Computed values

[DFT (LDA)] tetragonal In2SbAs in P4mm: lowest zone-center optical phonon frequency (negative if imaginary) = 41.33 cm⁻¹
[DFT (PBEsol)] tetragonal Zr2HfCN2 in I4/mmm, using the Ti2HfCN2 cell parameters: density of states within about 0.2 eV of the Fermi energy = 0.237 states/eV per atom
[DFT (PBE)] beta-Sn3N4 in P63/m: formation enthalpy = 0.3 eV atom⁻¹
[DFT (r2SCAN)] trigonal CaMg2Bi2 in P-3m1, biaxially strained by +1% in the (0001) plane: volume per atom = 31 Å³/atom [experiment: unstrained CaMg2Bi2 (P-3m1): volume 29.57 Å³/atom (173 K, diffraction)]
[DFT (PBE)] cubic CoNiCuGa in F-43m: magnetic moment = 0.2 Bohr magnetons per atom
[EAM (force field)] monoclinic FePtNi2 in P2/m, +2.25% biaxial strain in (010), no Poisson relaxation: E(ε) − E(0) = 13.00 meV atom⁻¹, average in-plane normal stress (+ tensile, − compressive) = 7.439 GPa
[WC] hexagonal antiperovskite NaBa3N: density of states within about 0.2 eV of the Fermi energy = 0.789 states/eV per atom
[revPBE] rhombohedral BaSc2HfO6 in R32: computed direct band gap = 2.995 eV
[DFT (PBEsol)] monoclinic NaScBi2Sb2 in Pm (remark: doubtful): DOS(E_F) = 0.487 states/eV per atom
[DFT (PBE)] tetragonal NbN in I41md: lowest zone-center optical phonon frequency (negative if imaginary) = 215.3 cm⁻¹
[DFT (PBEsol)] delafossite AgInO2 in R-3m: volume per atom = 15 Å³/atom [experiment: volume 14.63 Å³/atom (diffraction)]
[DFT (PBE)] cubic Sn7C in P-43m, biaxially strained by -1.5% in the (001) plane: computed energy gap = 0.0 eV
[DFT (PBEsol)] tetragonal Li3SeS2 in P4/mmm, at 5 GPa: density of states within about 0.2 eV of the Fermi energy = 0.267 states/eV per atom
[DFT (PBE)] tetragonal LiZnBiS4 in I-4, at 0.5 GPa: arithmetic mean of the Voigt and Reuss shear moduli = 11.48 GPa, Hill Young's modulus E_H = 29.41 GPa, stiffness matrix element C11 = 29.64 GPa, stiffness matrix element C12 = 12.62 GPa, stiffness matrix element C13 = 22.08 GPa
[DFT (LDA)] CuZnO2 in P-4m2, +1% biaxial strain in the (001) plane: density of states within about 0.2 eV of the Fermi energy = 0.589 states/eV per atom, E(ε) − E(0) = 0.435 meV atom⁻¹, average in-plane normal stress (+ tensile, − compressive) = 0.674 GPa
[PET-OMAD-S (machine-learned potential)] monoclinic FePdAs2Se2 in P21: volume per atom = 17 Å³/atom
[DFT (PBE)] Sc2SeTe2, ultrathin sheet, in-plane uniaxial ε = +3%, ⊥ shortest lattice translation (remark: doubtful): m_e* = 0.57 m_e
[DFT (PBE)] tetragonal NiCuAl2 in P4/mmm, +4.5% biaxial strain in (001), no Poisson relaxation: lowest zone-center optical phonon frequency (negative if imaginary) = 114.0 cm⁻¹
[DFT (PBE)] PtSe2, ultrathin sheet, in-plane uniaxial ε = +2.4%, ⊥ shortest lattice translation: E(ε) − E(0) = 4.531 meV atom⁻¹, uniaxial membrane stress (negative in compression) = 1.577 N/m
[DFT (PBEsol)] monoclinic Sc2MgCdIn2O8 in Pm (remark: doubtful): orientationally averaged effective hole mass (harmonic average) = 3.266 m_e
[DFT (PBEsol)] CaSrTi2O6 in P4mm: volume per atom = 12 Å³/atom
[DFT (PBE)] orthorhombic NbReB in Fmmm, +3% [001] uniaxial strain: cell length a = 4.798 angstrom, b lattice parameter = 7.724 angstrom, c-axis lattice parameter = 8.249 angstrom, density = 12.60 g/cm³, mean nearest-neighbour distance = 2.395 angstrom, smallest first-neighbour distance of niobium = 2.462 angstrom
[DFT (PBE)] hexagonal SnGe in P63mc, uniaxial [11-20] strain of +1.6%, laterally clamped: lowest zone-center optical phonon frequency (negative if imaginary) = 37.82 cm⁻¹
[DFT (PBE)] monoclinic Ta3Si4C5Ge2 in Cm: density of states within about 0.4 eV of the Fermi energy = 0.257 states/eV per atom
[DFT (PBE)] HfTi2GeO8 in Pm (remark: doubtful: it includes the strain energy of another functional's geometry): formation enthalpy = -2.7 eV atom⁻¹
[DFT (PBEsol)] tetragonal BaCaCr2O6 in P4/mmm, biaxially strained by -3% in the (001) plane (remark: not the ground state; doubtful): magnetic moment = 0.4 Bohr magnetons per atom
[HSEsol] MgSnN2 in P3m1: computed direct band gap = 0.539 eV [experiment: MgSnN2 (alloy, Fm-3m): band gap 2.3 eV]
[DFT (PBE)] tetragonal Sn2GeSi in P-4m2, at 4.5 GPa: computed direct band gap = 0.387 eV
[DFT (r2SCAN)] rhombohedral Zn2GaAl3O8 in R-3m: m_e* = 0.34 m_e
[PET-OMat-S (machine-learned potential)] monoclinic Sc2Ta2Al3GaSi4 in C2, biaxially strained by -2% in the (001) plane: volume per atom = 16 Å³/atom
[RPBE] tetragonal SiGe in I-4m2 (remark: without LO-TO splitting): top zone-centre optical mode = 455 cm⁻¹ [experiment: Si0.5Ge0.5 (diamond-type random alloy, Fd-3m): highest zone-centre phonon 490 cm⁻¹ (film, 300 K, Raman scattering)]
[HSE06@PBE] WSeTe in P-3m1: computed energy gap = 1.1 eV